Calculations on ReTi₂B₂ (space group P4/mbm, tetragonal) with rev-vdW-DF2 yield a density of states within about 0.2 eV of the Fermi energy of 0.256 states/eV per atom.
With MACE-MPA-0 (machine-learned potential), we obtain for LaAg2Al2 (space group I4/mmm) (+3% uniaxial strain along [110]) a wavenumber of the lowest-lying optical phonon at the Brillouin zone centre (negative if imaginary) of 49.62 cm^-1.
Calculations on Mg₂Cd₂SSe₃ (space group P3m1, trigonal) with PBEsol yield a volume per atom of 26 A^3/atom.
Calculations on BiLaLi₂Se₃S (space group Pm, monoclinic) with LDA yield a volume per atom of 23 A^3/atom.
Calculations on Ga₅InSe₅S (space group Cm, monoclinic) (external pressure of 4 GPa) with PET-OMAD-S+D3(BJ) (machine-learned potential) (remark: without LO-TO splitting) yield a maximum zone-center phonon frequency (no LO-TO splitting) of 345 cm^-1.
Calculations on CGe₂Si₇ (space group R3m, rhombohedral) with PET-OMat-S (machine-learned potential) (remark: without LO-TO splitting) yield a maximum zone-center phonon frequency (no LO-TO splitting) of 617 cm^-1.
With LDA, we obtain for In₂Se (space group P-3m1, trigonal) ((11-20) in-plane biaxial strain of -1.5%) a density of states within about 0.2 eV of the Fermi energy of 0.300 states/eV per atom, a Fermi velocity averaged over the Fermi surface of 8.951 10⁵ m/s, an energy difference ΔE with respect to the unstrained lattice of 3.110 meV/atom and a mean in-plane stress σ_∥ (positive = tensile) of -1.347 GPa.
With HSE12s, we obtain for In₂B₂P₃As (space group P-4m2, tetragonal) a bulk elastic modulus of 102 GPa.
Calculations on chalcopyrite GaCuTe₂ with AM05 yield a calculated E_g^dir of 0.352 eV. Measurements on it find a band gap of 1.18 eV (chalcopyrite).
With PET-MAD-S 1.6 (machine-learned potential), we obtain for Al₂GaN₂P (space group Cm, monoclinic) a Voigt–Reuss–Hill shear modulus of 87.37 GPa, a VRH Young's modulus of 219.9 GPa, a Poisson's ratio (Voigt–Reuss–Hill average) of 0.259, an empirically estimated Vickers hardness of 13.19 GPa, an isotropic aggregate V_P of 8.422 km s⁻¹ and a v_t (polycrystal) of 4.805 km s⁻¹.
With PBEsol, we obtain for WSe₂O (space group P4/mmm, tetragonal) a volume per atom of 23 A^3/atom.
Calculations on Sr2YScAg2Se6 (space group Cm) with r2SCAN (remark: without LO-TO splitting) yield a maximum zone-center phonon frequency (no LO-TO splitting) of 238 cm^-1.
Calculations on Bi₂O₃ (space group R-3c, rhombohedral) with HSE06 yield a volume per atom of 16 A^3/atom. In experiments on Bi2O3 (P-421c), the volume is 16.88 Å³/atom (diffraction).
Calculations on KCs₃H₄ (space group Pm-3m, cubic) with r²SCAN+D3(BJ) yield an electron band mass of 0.53 mₑ.
Calculations on IrLiRb₂Br₆ (space group P-3m1, trigonal) with PET-OMat-S (machine-learned potential) (remark: without LO-TO splitting) yield a maximum zone-center phonon frequency (no LO-TO splitting) of 247 cm^-1.
Calculations on In4Al2AsSb5 (space group P3m1) (-2% biaxial strain in the (0001) plane) with TM yield an energy difference ΔE with respect to the unstrained lattice of 7.876 meV/atom and a mean in-plane stress σ_∥ (positive = tensile) of -2.059 GPa.